HgZn3S4 (P-4m2), +1.2% biaxial strain in the (001) plane | DFT (r2SCAN) | volume: 21.2 Å³/atom
AuTlSeTe (P3m1), at 2 GPa | DFT (PBE) | volume: 31.1 Å³/atom
ZnO (zinc oxide) (F4̄3m, cubic) | AM05 | volume: 11.8 Å³/atom; vs expt.: ZnO (P63mc): volume 11.80 Å³/atom (diffraction)
Hf₂Zr₃O₁₀ (R3̄m, rhombohedral), external pressure of 5 GPa | DFT (PBE) | volume: 10.8 Å³/atom
Mg₅ZnSe₆ (R3, rhombohedral) | DFT (LDA) | volume: 24.8 Å³/atom
TiTaMo4 (P2/m), -0.75% biaxial strain in the (001) plane | EAM (force field) | volume: 16.2 Å³/atom
K₅AgTe₃ (P6̄2m, hexagonal), external pressure of 0.5 GPa | DFT (PBEsol) | volume: 40.1 Å³/atom
GaAlNAs (P3m1, trigonal) | DFT (PBEsol) | volume: 16.1 Å³/atom